DFT results

| formula | symmetry | system | expt. | method | remark | result |
|---|---|---|---|---|---|---|
| Ga3AlN4 | P3m1 | - | Al0.25Ga0.75N (alloy, amorphous): optical gap = 4.1 eV (film, from transmission cutoff near 300 nm, UV-visible transmission) | PBE | - | calculated largest eigenvalue gap in the neighborhood of the Fermi level 2.540 eV; calculated energy gap between occupied and unoccupied states 2.540 eV |
| Se | P3121 | neutral Se vacancy, 27-atom cell | undoped Se (hexagonal, P3121): band gap = 1.74 eV (300 K) | HSE06 | doubtful: a missing or small moment may come from starting with too little spin, or none | calculated largest eigenvalue gap in the neighborhood of the Fermi level 0.565 eV; calculated energy gap between occupied and unoccupied states 0.000 eV; net magnetic moment of the simulation cell (spin only) 0.000 μB; max. atomic spin moment m_s 0.000 μB |
| ordered Hf0.75Zr0.25O2 | Amm2 | neutral vacant O site (site 3 of 6), calculated in a cell of 24 atoms | - | PBEsol | - | calculated largest eigenvalue gap in the neighborhood of the Fermi level 2.755 eV; calculated energy gap between occupied and unoccupied states 1.069 eV |
| AlGa2As3 | I-4m2 | neutral Ga-on-Al antisite, 54-atom cell | - | HSEsol | - | calculated largest eigenvalue gap in the neighborhood of the Fermi level 1.420 eV; calculated energy gap between occupied and unoccupied states 1.420 eV |
| ordered In0.4Ga0.6P | Cm | - | In0.4Ga0.6P (alloy, F-43m): optical gap = 1.85 eV (approximate, 3.5-4 nm film made by ion implantation on GaP(111), optical absorption) | LDA | - | calculated largest eigenvalue gap in the neighborhood of the Fermi level 0.996 eV; calculated energy gap between occupied and unoccupied states 0.996 eV |
| Zn2MgO3 | P3m1 | - | Zn2MgO3 (alloy, P63mc): band gap = 3.99 eV (film, optical transmission) | PBEsol | - | calculated largest eigenvalue gap in the neighborhood of the Fermi level 1.205 eV; calculated energy gap between occupied and unoccupied states 1.205 eV |
| perovskite KNiF3 | Pm-3m | neutral K vacancy, 40-atom cell | undoped KNiF3 (cubic perovskite, Pm-3m): band gap = 6.2 eV (approximate value) | r2SCAN | - | calculated largest eigenvalue gap in the neighborhood of the Fermi level 3.022 eV; calculated energy gap between occupied and unoccupied states 0.000 eV |
| potassium lutetium sulfide (KLuS2) | R-3m | - | optical gap = 4.03 eV (at room temperature, by photoluminescence excitation, on Eu-doped single-crystalline platelets) | PBE0 | - | calculated largest eigenvalue gap in the neighborhood of the Fermi level 4.080 eV; calculated energy gap between occupied and unoccupied states 4.080 eV |
| ScInSi2O7 | C2 | - | - | B3LYP | - | calculated largest eigenvalue gap in the neighborhood of the Fermi level 5.749 eV; calculated energy gap between occupied and unoccupied states 5.749 eV |
| ordered Cd0.25Zn0.75S | P3m1 | Bi replacing S (site 4 of 8), dopant: Bi, 4.17% | Cd0.25Zn0.75S (alloy, P63mc): band gap = 3.2 eV (film, optical absorption) | RPBE | doubtful: the moment doesn't fit the electron count, so bands are partly filled on this k-mesh | calculated largest eigenvalue gap in the neighborhood of the Fermi level 0.665 eV; calculated energy gap between occupied and unoccupied states 0.000 eV |
| GeSi5 | Cm | - | - | r2SCAN | - | calculated largest eigenvalue gap in the neighborhood of the Fermi level 0.598 eV; calculated energy gap between occupied and unoccupied states 0.598 eV |
| In5P3As2 | Cm | - | In5P3As2 (alloy, F-43m): band gap = 0.93 eV (film, 4 K, photoluminescence) | r2SCAN | - | calculated largest eigenvalue gap in the neighborhood of the Fermi level 0.611 eV; calculated energy gap between occupied and unoccupied states 0.611 eV |
| ordered Sn0.5Ge0.5O2 | P-42_1m | neutral vacant Sn site, calculated in a cell of 24 atoms | - | HSE06 | doubtful | calculated largest eigenvalue gap in the neighborhood of the Fermi level 0.967 eV |
| Cd3SeS2 | Imm2 | - | - | PBE0@PBE | - | calculated largest eigenvalue gap in the neighborhood of the Fermi level 2.528 eV; calculated energy gap between occupied and unoccupied states 2.528 eV |
| Zn6S5Se | P3m1 | Br replacing S (site 5 of 5), 1-in-20 replacement | - | PBEsol | - | calculated largest eigenvalue gap in the neighborhood of the Fermi level 1.443 eV; calculated energy gap between occupied and unoccupied states 0.000 eV |
| ordered Ga0.5Al0.5N | P3m1 | biaxially strained by +0.5% in the (0001) plane | - | HSE06@PBE | - | calculated largest eigenvalue gap in the neighborhood of the Fermi level 4.184 eV; calculated energy gap between occupied and unoccupied states 4.184 eV |
| TiMg2GeO6 | R3 | neutral Ge self-interstitial, calculated in a cell of 40 atoms | - | PBEsol | - | calculated largest eigenvalue gap in the neighborhood of the Fermi level 1.728 eV; calculated energy gap between occupied and unoccupied states 1.528 eV |
| Ga3Al3As5Sb | P3m1 | Se substituting for As (site 3 of 5), 1 in 15 | - | PBEsol0 | - | calculated largest eigenvalue gap in the neighborhood of the Fermi level 0.336 eV; calculated energy gap between occupied and unoccupied states 0.000 eV |
| α-Si3N4 | P31c | O substituting for N (site 4 of 4), 1 in 16 | undoped Si3N4 (P31c): optical gap = 5.6 eV (powder, diffuse reflectance edge) | PBE | - | calculated largest eigenvalue gap in the neighborhood of the Fermi level 4.482 eV; calculated energy gap between occupied and unoccupied states 0.000 eV |
| ScY3O6 | R3 | - | - | PBE | - | calculated largest eigenvalue gap in the neighborhood of the Fermi level 4.680 eV; calculated energy gap between occupied and unoccupied states 4.680 eV |
| Sn2Sr3O7 | Cmcm | - | - | HSE06 | - | calculated largest eigenvalue gap in the neighborhood of the Fermi level 4.041 eV; calculated energy gap between occupied and unoccupied states 4.041 eV |
| ordered In0.25Ga0.75Se | P3m1 | biaxially strained by -1% in the (0001) plane | - | HSE06 | - | calculated largest eigenvalue gap in the neighborhood of the Fermi level 1.621 eV; calculated energy gap between occupied and unoccupied states 1.621 eV |
| inverse spinel magnesium orthostannate | Imma | Al replacing Sn, 1-in-4 replacement | - | HSE03 | - | calculated largest eigenvalue gap in the neighborhood of the Fermi level 3.514 eV; calculated energy gap between occupied and unoccupied states 0.000 eV; net magnetic moment of the simulation cell (spin only) 1 μB; max. atomic spin moment m_s 0.303 μB |
| ordered Mg0.2Zn0.8O | Cm | neutral O self-interstitial, calculated in a cell of 30 atoms | Mg0.2Zn0.8O (alloy, wurtzite, P63mc): optical gap = 3.75 eV (film, 300 K, nominal composition, Mg fraction 0.1725 by EDX, Tauc plot of absorption) | HSE06@PBE | - | calculated largest eigenvalue gap in the neighborhood of the Fermi level 2.818 eV; calculated energy gap between occupied and unoccupied states 2.818 eV |
| PbSb2Te4 | - | In replacing Pb in a sheet, 1-in-4 replacement | - | PBEsol | - | calculated largest eigenvalue gap in the neighborhood of the Fermi level 0.293 eV; calculated energy gap between occupied and unoccupied states 0.000 eV |
| ordered Si0.5Ge0.5 | Amm2 | (100) biaxial strain ε = -1.2% (a {110} plane of the underlying cubic structure) | Si0.5Ge0.5 (alloy, amorphous): optical gap = 1.43 eV (film, hydrogenated a-Si,Ge:H, about 50 at.% Ge, magnetron sputtered, Tauc plot) | HSE06 | - | calculated largest eigenvalue gap in the neighborhood of the Fermi level 0.973 eV; calculated energy gap between occupied and unoccupied states 0.973 eV |
| BeCd3S2Se2 | Cmm2 | neutral antisite Cd on the Be sublattice, calculated in a cell of 32 atoms | - | HSE06@PBE | - | calculated largest eigenvalue gap in the neighborhood of the Fermi level 2.064 eV; calculated energy gap between occupied and unoccupied states 2.064 eV |
| InSc5N6 | Cmmm | - | - | B3LYP | - | calculated largest eigenvalue gap in the neighborhood of the Fermi level 1.857 eV; calculated energy gap between occupied and unoccupied states 1.857 eV |
| ordered Sn0.2Si0.8C | R3m | - | - | SCAN | - | calculated largest eigenvalue gap in the neighborhood of the Fermi level 1.021 eV; calculated energy gap between occupied and unoccupied states 1.021 eV |
| MoWSSe3 | P3m1 | - | - | revPBE | - | calculated largest eigenvalue gap in the neighborhood of the Fermi level 0.874 eV; calculated energy gap between occupied and unoccupied states 0.874 eV |
| cubic boron nitride | - | Zn replacing B, dopant: Zn, 12.5% | undoped BN (zincblende, F-43m): band gap = 6.4 eV (300 K) | mBJ | - | calculated largest eigenvalue gap in the neighborhood of the Fermi level 3.990 eV; calculated energy gap between occupied and unoccupied states 0.000 eV |
| Na9Sb2P | C2/m | - | - | PBE | - | calculated largest eigenvalue gap in the neighborhood of the Fermi level 0.482 eV; calculated energy gap between occupied and unoccupied states 0.482 eV |